Computed values

1. Fe4ZrSi3 (space group P4/mmm): r2SCAN lowest q = 0 optical phonon frequency ν_opt (minus sign if imaginary) 183.1 1/cm
2. TaVPt6 (space group Cmmm): r2SCAN+D3(BJ) magnetic moment 0.15 μB per atom
3. W2ZnO4 (space group Fd-3m), -2.25% biaxial strain in the (111) plane: PET-MAD-S 1.6 (machine-learned potential) lowest q = 0 optical phonon frequency ν_opt (minus sign if imaginary) -479.8 1/cm
4. MgLa2Y (space group P4mm), +1.6% biaxial strain in the (001) plane: SOGGA lowest q = 0 optical phonon frequency ν_opt (minus sign if imaginary) 65.98 1/cm
5. Sr2PtAl (space group R3m), -1% uniaxial strain along [11-20]: PBEsol average volume per atom 32.8 A^3/atom
6. Ti2Te (space group P63/mmc), on the lattice of Pt2Te: PBEsol+DMFT largest local d moment surviving at long times in the paramagnet 0.416 μ_B, largest equal-time local magnetic moment of any d shell 1.741 μ_B, QP mass enhancement 1.380
7. FeCo3Pd2 (space group P2/m), on the lattice of FeCo3Ni2: HISS magnetic moment 1.73 μB per atom
8. InAlO3 (space group R3m), at 12 GPa: r2SCAN lattice parameter along the a axis 3.187 Å, cell length c 17.64 Å, D_calc 6.094 g/cm³, mean nearest-neighbor separation 1.902 Å, smallest first-neighbour distance of aluminum 1.840 Å, maximum distance from Al to its first-shell neighbors 1.852 Å
9. In2AlGaB2As6 (space group P1): PET-OMat-S (machine-learned potential) average volume per atom 21.6 A^3/atom
10. Mg2Zn4Se5Te (space group P3): PET-MAD-S 1.6 (machine-learned potential) shear modulus (VRH average) 22.60 GPa, polycrystalline Young's modulus (Hill) 59.36 GPa, C11 85.70 GPa, C12 39.92 GPa, C13 32.33 GPa, C33 95.91 GPa
11. CoAuSn4 (space group P4/mmm): LDA average volume per atom 21.3 A^3/atom
12. fluorite-type nickel disilicide, +3.6% biaxial strain in the (111) plane, other dimensions held: LDA (remark: without LO-TO splitting) ω_max(Γ) 309 1/cm
13. Ti3Pd5 (space group P4/mmm): optB86b-vdW average DOS within approximately ±0.2 eV of the Fermi level 0.716 states/eV per atom
14. Hf2ZrInC (space group P4/mmm): PET-OMat-S (machine-learned potential) shear modulus (VRH average) 67.92 GPa, polycrystalline Young's modulus (Hill) 174.8 GPa, C11 256.9 GPa, C12 84.58 GPa, C13 80.24 GPa, C33 227.7 GPa
15. wurtzite CdSe (space group P63mc): Stillinger-Weber (force field) lowest q = 0 optical phonon frequency ν_opt (minus sign if imaginary) 73.83 1/cm
16. Sr2LaFeO6 (space group Fm-3m): MACE-MPA-0 (machine-learned potential) (remark: not the ground state) shear modulus (VRH average) 38.61 GPa, polycrystalline Young's modulus (Hill) 104.0 GPa, C11 199.7 GPa, C12 69.48 GPa, C44 26.82 GPa, isotropic Poisson ratio (VRH) 0.346
17. Sr2PtPd3 (space group R-3m): r2SCAN+SOC heat of formation -0.73 eV/atom
18. Sr2PtCo3 (space group R-3m): MACE-MPA-0 (machine-learned potential) heat of formation 0.00 eV/atom
19. Cs3KPb4O6 (space group R3): r2SCAN+rVV10 directionally averaged hole effective mass (harmonic mean) 0.374 m_0, mixing energy relative to K2Pb2O3 and Cs2Pb2O3 in the I213 structure 12.70 meV atom⁻¹
20. AlB2-type scandium diboride: PBEsol average volume per atom 9.8 A^3/atom [observed: volume = 10.08 Å³/atom (diffraction)]
21. B1 titanium carbide, +2% uniaxial strain along [111], other dimensions held: HISS lowest q = 0 optical phonon frequency ν_opt (minus sign if imaginary) 499.9 1/cm
22. HfMoNiSi2 (space group I-4m2): HSE06 heat of formation -0.45 eV/atom
23. Ba2CuAgO3 (space group Cm): PBEsol bulk elastic modulus 49 GPa
24. TiV2Co6Sn3 (space group Immm), at 8 GPa: LDA calculated E_gap 0.00 eV
25. In2AlGaSe6 (space group P1): r2SCAN lattice parameter along the a axis 6.814 Å, b-axis length 6.898 Å, cell length c 7.026 Å, D_calc 4.790 g/cm³, mean nearest-neighbor separation 2.414 Å, smallest first-neighbour distance of aluminum 2.321 Å
26. Ta2AlW6Ti3 (space group Imm2): EAM (force field) isotropic aggregate VS 2.566 km/s, θD from the mean sound velocity 333.5 K
27. BeZn2CdTe4 (space group P-42m): TM directionally averaged hole effective mass (harmonic mean) 0.258 m_0
28. MgMn2O8 (space group P-3m1): optB88-vdW (remark: without LO-TO splitting) ω_max(Γ) 998 1/cm
29. NiAuPb2 (space group P-3m1), -3.6% biaxial strain in the (10-10) plane: PET-MAD-S 1.6 (machine-learned potential) average volume per atom 21.2 A^3/atom
30. VMnF6 (space group R-3): r2SCAN (remark: not the ground state; doubtful: the run may have ended in a false, metastable or unconverged electronic or spin state; without LO-TO splitting) ω_max(Γ) 600 1/cm
31. Sr3Ga2SnGe (space group Imm2): MS-PBEl heat of formation -0.60 eV/atom
32. Al4N3P (space group Cm): r2SCAN average volume per atom 12.6 A^3/atom